ReMoB2 (space group Amm2), keeping the ReCrB2 lattice by LDA -> N(E) within ~0.2 eV of EF 0.392 states/eV per atom, avg. Fermi velocity vF 6.823 10⁵ m/s
Ti6CSb (space group R-3) by r2SCAN -> formation energy from the elements -0.5 eV per atom
TiNbSb (space group I4mm) by MACE-MPA-0 (machine-learned potential) -> average volume per atom 19 Å^3/atom
Ge2SiN4 (space group Imma), (001)-plane biaxial strain: -2.25% by PBEsol+D3(BJ) -> calculated band-gap energy 2.3 eV
barium hexafluoroplumbate (space group R-3m) by TASK -> calculated band-gap energy 4.6 eV
MgRhAl (space group P-62m) by TM -> N(E) within ~0.2 eV of EF 0.373 states/eV per atom
ordered Mg0.5Zn0.5Te (space group Pmc21), (100)-plane biaxial strain: -2.4% by r2SCAN+D3(BJ)-ATM -> calculated band-gap energy 2.1 eV
BaAuSn3 (space group I4mm) by r2SCAN+SOC (remark: doubtful: it includes the strain energy of another functional's geometry) -> formation energy from the elements -0.6 eV per atom
RbNaCdSnCl6 (space group R3) by r2SCAN+rVV10 -> average volume per atom 28 Å^3/atom
alpha-cadmium sulfate (space group Pmn21) by PBEsol -> average volume per atom 12 Å^3/atom; vs measured: volume 12.12 Å³/atom (diffraction)
Ge5HfN8 (space group R-3m) by LDA -> average volume per atom 10 Å^3/atom
monoclinic arsenic triselenide, (010)-plane biaxial strain: +1.5% by r2SCAN+D3(BJ) (remark: without LO-TO splitting) -> highest-frequency Γ mode without LO–TO splitting 283 1/cm
In2Ga2AsP3 (space group C2) by HSE06 -> enthalpy of mixing ΔH_mix from the I-42d end members InGaP2 and InGaAs2 3.657 meV per atom
CaLaCd2Si2 (space group Imm2) by r2SCAN+rVV10 -> formation energy from the elements -0.5 eV per atom
NaBO2 (space group C2/c), on the lattice of AgBO2 by MACE-MPA-0+D3(BJ) (machine-learned potential) (remark: without LO-TO splitting) -> highest-frequency Γ mode without LO–TO splitting 1096 1/cm
ordered Sn0.4Si0.2Ge0.4 (space group R3m), external pressure of 8 GPa by vdW-DF3-opt1 -> calculated band-gap energy 0.0 eV
BaSrSbI (space group R3m) by optB88-vdW (remark: without LO-TO splitting) -> highest-frequency Γ mode without LO–TO splitting 127 1/cm
Cu7Sn (space group Fm-3m) by PBEsol -> average volume per atom 13 Å^3/atom
BaZn2AgGe (space group I4mm), keeping the BaMg2AgGe lattice by PBEsol -> c-axis resistivity scaling figure of merit (ρ0λ) 19.48 10⁻¹⁶ Ω m²
Pb2HgSn2S5 (space group R-3m) by HSE06 -> calculated band-gap energy 0.7 eV
Y2Co2SiGe (space group Imma) by optPBE-vdW -> formation energy from the elements -0.7 eV per atom
TiMoPd (space group P4/nmm), keeping the VMoPd lattice by PET-OMAD-S (machine-learned potential) (remark: without LO-TO splitting) -> highest-frequency Γ mode without LO–TO splitting 301 1/cm
AlIn3P2AsSb (space group P1), +1% uniaxial deformation along [010] by r2SCAN -> average volume per atom 27 Å^3/atom
In2Ga2As3Sb (space group P3m1), at 1.5 GPa by PBEsol -> average volume per atom 26 Å^3/atom